Computed values

According to HSE06, ReFe2Si3 [Cmmm] (on the lattice of MnFe2Si3) has a mean density of states in a window of roughly ±0.2 eV centred on E_F of 0.293 states/eV per atom, a spin polarization near the Fermi level of -13.65 % and a highest spin moment of any atom of 2.379 Bohr magnetons.

At the PET-OMAD-S (machine-learned potential) level, B4N3P [Amm2] shows a compression modulus of 275 GPa.

According to SOGGA, Ir2CoPdSi2 [P3m1] ((0001) plane strained biaxially by -1%) has a net magnetic moment μ of 0.12 Bohr magnetons per atom.

At the optPBE-vdW level, Pd2NiSn4 [C2/m] shows a ΔH_f of -0.31 eV/atom.

At the r2SCAN+D3(BJ) level, CH4N2Se [P4/nmm] (2 GPa) shows an electron band mass of 0.77 m0.

According to PBEsol, scandium monoantimonide [P4/mmm] has a lowest Γ-point phonon frequency excluding acoustic modes (imaginary reported as negative) of 117.1 cm-1.

According to r²SCAN, Ti2W2C3 [R3m] has a computed band gap of 0.00 eV.

In experiments on unstrained Bi2Se2Te (alloy, R-3m), the band gap is 0.25 eV (ARPES at 10-80 K). At the HSE06+D3 level, Bi2Se2Te [R3m] (+3% equibiaxial strain in (0001), other strain components zero) shows a computed band gap of 0.82 eV.

At the HSE06 level, γ-brass Cu9In4 (7.5 GPa) shows a mean density of states in a window of roughly ±0.4 eV centred on E_F of 0.129 states/eV per atom.

At the PBEsol level, Fr3CuAg2Bi2 [C2/m] shows a cell volume per atom of 37.6 Å³ per atom.

At the LDA level, ordered Ga0.5Al0.5N [C2/m] shows a computed band gap of 1.73 eV.

At the LDA level, Sr3Ta2TiO9 [P-3m1] shows a ΔH_f of -3.57 eV/atom.

At the PBEsol level, Ge3SbO4F3 [P1] shows a harmonic mean of the directional hole effective masses of 2.188 m0.

Experimentally, Xe (solid) has a band gap of 9.3 eV (at normal density). At the HSE06+D3 level, Xe [Fm-3m] (started as R-3m) shows a computed band gap of 7.38 eV.

According to HSE06, Mg2TiO4 [Imma] (-1.6% biaxial strain in the (010) plane) has a computed lowest direct bandgap of 5.148 eV, an energy relative to the unstrained structure of 5.502 meV atom⁻¹ and a ⟨σ_∥⟩ (tension positive) of -4.908 GPa.

According to MACE-MPA-0 (machine-learned potential), La2AlO2 [I4/mmm] has a ΔH_f of -2.40 eV/atom.

According to AM05, tantalum diarsenide [C2/m] (remark: doubtful: it includes the strain energy of another functional's geometry) has a ΔH_f of -0.51 eV/atom.

At the SevenNet-0+D3(BJ) (machine-learned potential) level, ordered ZnS0.5Se0.25Te0.25 [P3m1] (+1% uniaxial deformation along [0001]) shows an energy relative to the unstrained structure of 0.563 meV atom⁻¹ and a tension-positive uniaxial stress of 0.807 GPa.

According to r2SCAN+D3(BJ), trifluorophosphine [Ama2] ((100) plane strained biaxially by -0.75%) (remark: doubtful) has a harmonic mean of the directional hole effective masses of 5.397 m0.

According to r²SCAN, YScN2 [C2/m] (-4.5% uniaxial strain along [010], other dimensions held) has a computed lowest direct bandgap of 0.743 eV.

At the PBEsol level, CaNi3Si2 [P6/mmm] shows a cell volume per atom of 13.7 Å³ per atom.

According to LDA, C7H8N4Se [P21] has a computed band gap of 2.10 eV.

According to PET-MAD-S 1.6 (machine-learned potential), YPd2Pb2 [I4/mmm] (remark: doubtful: it relaxed to a cell whose proportions differ from the given one's by over 8%) has a lowest Γ-point phonon frequency excluding acoustic modes (imaginary reported as negative) of -31.54 cm-1.

According to PBEsol+D3(BJ), ordered Ga0.75Al0.25P0.25As0.75 [Pmm2] (+1.5% uniaxial deformation along [100]) has a computed lowest direct bandgap of 1.088 eV.